cubic FeBaO₃ (Pm3̄m) was studied in r2SCAN+U, where its largest atomic moment equals 3.60 μB, its magnetisation equals 0.75 T, its size of the spin polarisation at Fermi level equals 63 % and its lead of parallel spins over the best other order equals 82 meV per magnetic atom. Experiment gives it a saturation moment per atom of 0.7 μB (cubic perovskite, powder, in a saturating field, magnetisation).
Within PBE0, lithium aluminum disulfide (Pna2₁) is found to have a formation energy of -1.44 eV/atom.